First-principles data

* cubic ZrOS: PBEsol formation energy -2.6 eV atom⁻¹
* KAlF4 (space group I-4m2): HSE06+D3(BJ)-ATM calculated lowest direct bandgap 8.610 eV
* wurtzite ZnS (space group P63mc), -1.2% biaxial strain in the (0001) plane: HSE06@PBE calculated VBM–CBM gap 3.2 eV [experimental value: unstrained ZnS (2H, P63mc): band gap 3.91 eV (2 K, gap at Gamma)]
* In3Al3AsSb5 (space group P3m1): LDA density ρ 5.100 g/cm^3, mean nearest-neighbour distance 2.667 Å, cell parameter a 4.395 Å, length of lattice vector c 21.59 Å, average nearest-neighbor distance at the 4-coordinate As site 2.616 Å
* CrSi2 (space group Fm-3m): PW91 DOS within ~0.2 eV of E_F 0.508 states/eV per atom, mean Fermi velocity ⟨v_F⟩ 5.951 10⁵ m/s, DOS spin polarization near E_F -2.15 %, highest spin magnetic moment among all atomic sites 2.606 Bohr magnetons, total energy with respect to the P6422 structure 483.9 meV per atom
* zinc-blende TiC (space group F-43m): GFN1-xTB (tight binding) relative energy (rocksalt phase = 0) 276.1 meV per atom
* ZrAs (space group Fm-3m), +0.5% biaxial strain in the (001) plane: PET-OMAD-S (machine-learned potential) strain energy E_s 0.954 meV per atom, mean biaxial stress (tension positive) 1.552 GPa
* GaBNP (space group P3m1), at 4 GPa: r²SCAN+rVV10 calculated VBM–CBM gap 0.0 eV
* Y2AlN3 (space group P-3m1), under an applied pressure of 10 GPa: r²SCAN average volume per atom 12 Å³/atom
* LiNiP2O7 (space group C2), +0.8% (100) biaxial strain: HSEsol highest spin magnetic moment among all atomic sites 0.950 Bohr magnetons
* PdCoOSe (space group R3m), +0.75% uniaxial strain parallel to [0001]: WC DOS within ~0.2 eV of E_F 0.701 states/eV per atom, mean Fermi velocity ⟨v_F⟩ 2.007 10⁵ m/s
* W7Mo (space group P-4m2), -0.8% uniaxial strain parallel to [001]: PBE calculated VBM–CBM gap 0.0 eV
* Nb5S4 (space group I4/m): r²SCAN formation energy -1.0 eV atom⁻¹
* Bi2AsSb3Se4Te5, sheet: HSE06@PBE (remark: doubtful) electron affinity (EA) 4.2 eV
* L10 NiAu, ferromagnetic configuration: PBEsol highest spin magnetic moment among all atomic sites 0.314 Bohr magnetons
* TaSbCl (space group P3m1): vdW-DF-cx average volume per atom 22 Å³/atom
* C2Si3 (space group R3m): GFN1-xTB (tight binding) (remark: doubtful: it relaxed to a cell whose proportions differ from the given one's by over 8%) average volume per atom 14 Å³/atom
* Hf2NbMoN4 (space group P3m1), -1.6% (0001) biaxial strain: LDA DOS within ~0.2 eV of E_F 0.427 states/eV per atom
* ZrTiGe2 (space group Pmma), +2% biaxial strain in the (001) plane: PBEsol average volume per atom 17 Å³/atom
* cubic ZrO2 (space group Fm-3m): PBEsol incompressibility 254 GPa [experimental value: ZrO2 (cubic, Fm-3m): bulk modulus 239 GPa (film, nanostructure, nanocrystalline, 5-10 nm grains, stabilizer-free, derived from indentation, nanoindentation)]
* Sc5GaN6 (space group P4/mmm): r²SCAN (remark: without LO-TO splitting) top zone-centre optical mode 733 cm^-1
* Ni2P (space group Pnma): PET-OMat-S (machine-learned potential) average volume per atom 11 Å³/atom [experimental value: Ni2P (P-62m): volume 11.17 Å³/atom (diffraction)]
* Sr2ZrTiO6 (space group I4/m), under an applied pressure of 6 GPa: r²SCANh calculated VBM–CBM gap 4.0 eV
* LaAg5 (space group P6/mmm): MACE-MPA-0 (machine-learned potential) (remark: without LO-TO splitting) top zone-centre optical mode 179 cm^-1